Calculated properties

| crystal | symmetry | case | experiment | functional | remark | cell volume per atom [A^3/atom] |
|---|---|---|---|---|---|---|
| WMoO6 | P4cc | -1.5% biaxial strain in the (100) plane | - | DFT-PBEsol | - | 13 |
| Cu2S | #63 | - | Cu2S (P43212): volume = 15.02 Å³/atom (diffraction) | WC | doubtful: it relaxed to a cell whose proportions differ from the given one's by over 8% | 15 |